{"compound": "Ba2MgH6", "space_group": "P-3m1, trigonal", "method": "r2SCAN+rVV10", "average volume per atom [Å³ per atom]": 13.9}
{"compound": "Hf2Zr3In3", "space_group": "P63/mcm, hexagonal", "method": "r2SCAN meta-GGA", "remark": "the magnetic order is undecided", "net magnetization [μB/atom]": 0.15}
{"compound": "beta-Mn3Al9Si", "method": "r2SCAN meta-GGA", "maximum local moment m_max [μB]": 1.94, "μ_0M [T]": 0.33, "magnitude of the spin polarization at the Fermi level [%]": 4, "energy of the lowest non-ferromagnetic order relative to the ferromagnetic state [meV per magnetic atom]": 8}
{"compound": "Fe4Co", "space_group": "Cmmm", "method": "r2SCAN meta-GGA", "bulk modulus B [GPa]": 190}
{"compound": "Sc2Mn3Ir", "space_group": "C2/m, monoclinic", "method": "PBEsol+DMFT at 600 K with a fixed double counting, paramagnetic", "E_g (DMFT, paramagnetic) [eV]": 0.0, "largest instantaneous local magnetic moment along one axis from DMFT [μB]": 3.01, "DMFT persistent local moment [μB]": 2.48}
{"compound": "spinel ZnV2S4", "method": "r2SCAN meta-GGA", "maximum local moment m_max [μB]": 1.65, "μ_0M [T]": 0.00}
{"compound": "double perovskite Ba2YSbO6", "space_group": "Fm-3m", "system": "(100) surface", "method": "r2SCAN meta-GGA", "surface energy γ [J/m2]": 1.17}
{"compound": "Pd2Se", "space_group": "Pnma, orthorhombic", "method": "r2SCAN meta-GGA", "net magnetization [μB/atom]": 0.00}
{"compound": "CaCrF6", "space_group": "R-3", "method": "derived from the RPA on the spins' coupling (on r2SCAN+U's orbitals)", "remark": "too small to rank the orders", "energy gain of the best antiparallel spin arrangement over parallel alignment in the random phase approximation [meV per magnetic atom]": 0.0}
{"compound": "Ba2Zn(PO4)2", "space_group": "C2/m", "method": "AFQMC on cohesion (with the RPA's size correction)", "E_coh (AFQMC) [eV/atom]": 5.44, "correlation share of E_coh [%]": 35}
{"compound": "TcNi7", "space_group": "Fm-3m", "system": "(100) surface", "method": "r2SCAN meta-GGA", "surface energy γ [J/m2]": 2.50}
{"compound": "Y5AlSe4(310)", "space_group": "I4/m, tetragonal", "method": "r2SCAN meta-GGA", "surface energy γ [J/m2]": 0.64}
{"compound": "NaRhPb2(170)", "space_group": "Cmcm, orthorhombic", "method": "r2SCAN meta-GGA", "WF [eV]": 3.52}
{"compound": "(NH4)2S5", "space_group": "P21/c, monoclinic", "method": "diffusion Monte Carlo on cohesion (with LDA's fixed nodes)", "DMC cohesive energy [eV/atom]": 3.14}
{"compound": "Ti6ZnSn", "space_group": "P-6m2", "method": "r2SCAN meta-GGA", "net magnetization [μB/atom]": 0.01}
{"compound": "SrVO3", "space_group": "P4/mbm", "method": "r2SCAN+U", "maximum local moment m_max [μB]": 0.74, "μ_0M [T]": 0.00, "energy of the lowest non-ferromagnetic order relative to the ferromagnetic state [meV per magnetic atom]": -31}
{"compound": "Mn3Ga2Al2", "space_group": "C2/m, monoclinic", "method": "r2SCAN meta-GGA", "ρ [g/cc]": 6.01, "energy relative to competing phases [meV atom⁻¹]": 37, "cohesive energy (E_coh) [eV/atom]": 3.45, "density of states at the Fermi level [per eV per atom]": 0.38}
{"compound": "UCo5", "space_group": "R-3m, rhombohedral", "system": "spin-restricted", "method": "r2SCAN meta-GGA", "average volume per atom [Å³ per atom]": 12.2, "experiment": "UCo5 (R-3m): volume 13.32 Å³/atom (diffraction)"}
{"compound": "Fe3Pt4Ag", "space_group": "P4/mmm, tetragonal", "method": "r2SCAN meta-GGA", "average volume per atom [Å³ per atom]": 14.5}
{"compound": "Cu2BeSnS4", "space_group": "I-42m", "method": "r2SCAN meta-GGA", "E_f [eV/atom]": -0.62}
{"compound": "FeAu", "space_group": "P4/mmm", "method": "r2SCAN meta-GGA", "maximum local moment m_max [μB]": 3.21, "μ_0M [T]": 1.21, "magnitude of the spin polarization at the Fermi level [%]": 51, "energy of the lowest non-ferromagnetic order relative to the ferromagnetic state [meV per magnetic atom]": 47, "experiment": "FeAu (P4/mmm): ordered moment 2.5 μB (film, for Fe)"}
{"compound": "NdMg2FeO6(001)", "space_group": "Pc, monoclinic", "method": "r2SCAN+U", "remark": "may be polar", "surface energy γ [J/m2]": 1.30}
{"compound": "K2MoS4", "space_group": "Pnma, orthorhombic", "method": "r2SCAN+rVV10", "shear modulus μ [GPa]": 11, "modulus of elasticity [GPa]": 27}
{"compound": "Sc3Ni6Ge2", "space_group": "Im-3m, cubic", "method": "r2SCAN meta-GGA", "bulk modulus B [GPa]": 138}